Simulation summary

According to PBEsol, ordered Mg0.4Zn0.6O (space group Imm2, No. 44) (-0.5% biaxial strain in the (001) plane) has a theoretical band gap of 1.34 eV. Measurements on Mg0.4Zn0.6O (alloy, wurtzite, P63mc) find an optical gap of 4.35 eV (film, 298 K, approximate, excitonic absorption edge, barrier layers, optical transmittance).
At the LDA level, NbO4Y (space group P2_1/c, No. 14) shows an atomic volume of 12.7 Å^3/atom. When NbO4Y (C2/c) is measured, the volume is 12.36 Å³/atom (diffraction).
At the r2SCAN level, Al3Ga2InN6 (space group P3m1, No. 156) (-2.4% biaxial strain in the (10-10) plane) (remark: without LO-TO splitting) shows a maximum zone-center phonon frequency (no LO-TO splitting) of 872 cm-1.
At the GFN1-xTB (tight binding) level, ordered InP0.8As0.2 (space group Imm2, No. 44) shows a bulk elastic modulus of 64 GPa.
At the revPBE level, GeSi11 (space group P-4m2, No. 115) (+1.2% biaxial strain in the (001) plane) shows a theoretical band gap of 0.45 eV.
According to PBEsol, O8Si3Ti (space group Cmmm, No. 65) (-2.4% biaxial strain in the (100) plane) has an atomic volume of 8.2 Å^3/atom.
According to HSE06@PBE, a sheet of As4I3P3 (remark: doubtful) has an E_vac − E_VBM of 5.59 eV.
At the PBE level, rock-salt ClLi (space group Fm-3m, No. 225) (+4.5% biaxial strain in the (110) plane, other dimensions held) (remark: doubtful) shows a mh* (harmonic average over directions) of 1.178 m_0.
At the PBEsol level, BiSbO4 (space group Cmmm) (+1.6% biaxial strain in the (001) plane) shows an atomic volume of 14.6 Å^3/atom. When unstrained BiSbO4 (C2/c) is measured, the volume is 12.86 Å³/atom (293 K, diffraction).
According to MACE-MPA-0 (machine-learned potential), Cu5Zn (space group P-3m1, No. 164) (+2.4% biaxial strain in the (11-20) plane) has a strain energy per atom of 9.291 meV/atom and an average of the two in-plane principal stresses (tension taken as positive) of 4.891 GPa.
According to PBE, LaNaO6Zr2 (space group I-42m, No. 121) has an atomic volume of 13.8 Å^3/atom.
At the PBEsol level, Cs2S (space group P6_3/mmc, No. 194) shows a density of 4.531 g/cm³, a mean nearest-neighbour distance of 3.483 angstrom, a unit-cell edge length a of 5.735 angstrom, a unit cell dimension c of 7.664 angstrom and a Cs-site bond distance averaged over the first neighbor shell of 3.736 angstrom. In the lab, Cs2S (Pnma) shows a density of 4.19 g/cm³ (direct density measurement).